Simulation summary

formula & symmetry & experimental value & functional & mean atomic volume [Å³ per atom] \\
\hline
NbSn4S6Se4 & P3m1, no. 156 & - & HSE06+D3(BJ) & 22.0 \\
intermetallic TiCu2Al & P4/mmm, no. 123 & TiCu2Al (Fm-3m): volume 13.66 Å³/atom (diffraction) & DFT-r2SCAN & 13.5 \\